Calculated properties

mBJ run on monoclinic ordered InP0.5As0.25Sb0.25 [Pm, monoclinic] finished: computed smallest direct gap = 0.210 eV
r²SCAN run on InGaN2 [P-4m2], +3% uniaxial strain along [110] finished: computed smallest direct gap = 0.598 eV; vs observed: In0.5Ga0.5N (alloy, wurtzite, P63mc): band gap 1.75 eV (film, 295 K, optical absorption)
HSE06 run on tetragonal ordered BaZr0.5Ti0.5O3 [P4/mmm, tetragonal], uniaxially strained by +1.2% along [110] finished: computed smallest direct gap = 3.320 eV
GGA-PBEsol run on orthorhombic O5 Ta2 [Pmmn, orthorhombic] finished: computed smallest direct gap = 2.725 eV; vs observed: O5 Ta2 (Amm2): band gap 4.0 eV (powder, diffuse reflectance)